First-principles data

Task: estimate the GGA-PBEsol result for ordered Ge0.5Si0.5O2 in P21 (-0.8% uniaxial deformation along [001]).
Answer: unit-cell parameter a 4.996 angstrom, unit cell dimension b 5.039 angstrom, cell length c 6.976 angstrom, mass density 3.115 g/cc, d_min(Si–first shell) 1.619 angstrom and d_max from Si to its first coordination shell 1.632 angstrom

Task: estimate the GGA-PBEsol result for Al3In in I4/mmm (-2% biaxial strain in the (001) plane).
Answer: unit-cell parameter a 4.146 angstrom

Q: What does PBE+D3(BJ) give for WSeTe in P-6m2 (+0.75% biaxial strain parallel to (0001))?
A: The unit-cell parameter a is 3.410 angstrom, the cell length c is 13.24 angstrom, the mass density is 9.725 g/cc, the mean distance to the closest neighbouring atom is 2.636 angstrom, the d_min(Se–first shell) is 2.561 angstrom and the d_max from Se to its first coordination shell is 2.561 angstrom.

Task: estimate the GGA-PBE result for Pd6Ge2Si in P-62m (+3.6% biaxial strain parallel to (0001)).
Answer: unit-cell parameter a 6.939 angstrom, cell length c 3.276 angstrom, mass density 9.870 g/cc, mean distance to the closest neighbouring atom 2.561 angstrom, d_min(Si–first shell) 2.455 angstrom and d_max from Si to its first coordination shell 2.685 angstrom

Q: What does GGA-PBEsol give for MnFePtNi in P4mm (remark: doubtful)?
A: The unit-cell parameter a is 3.084 angstrom, the cell length c is 5.359 angstrom, the mass density is 11.88 g/cc and the mean distance to the closest neighbouring atom is 2.537 angstrom.

Task: estimate the GGA-PBE result for ordered Sc0.8Ga0.2N in C2/m (+2% biaxial strain parallel to (100)).
Answer: unit-cell parameter a 10.47 angstrom, unit cell dimension b 3.230 angstrom, cell length c 7.893 angstrom, mass density 4.596 g/cc, mean distance to the closest neighbouring atom 2.226 angstrom and d_min(Ga–first shell) 2.229 angstrom

Task: estimate the PBE+U result for CdCrNiO4 in Cmcm.
Answer: unit-cell parameter a 6.041 angstrom, unit cell dimension b 9.190 angstrom and cell length c 6.555 angstrom

Task: estimate the GGA-PBE result for LiBeP in P4/nmm (+0.5% biaxial strain in the (001) plane).
Answer: unit-cell parameter a 3.623 angstrom, cell length c 5.982 angstrom, mass density 1.984 g/cc, mean distance to the closest neighbouring atom 2.346 angstrom, d_min(P–first shell) 2.233 angstrom and d_max from P to its first coordination shell 2.233 angstrom
In the lab, unstrained LiBeP (anti-PbFCl type, P4/nmm) shows a density of 1.98 g/cm³. In the lab, unstrained LiBeP (P4/nmm) shows a = 3.617, c = 6.032 Å (diffraction).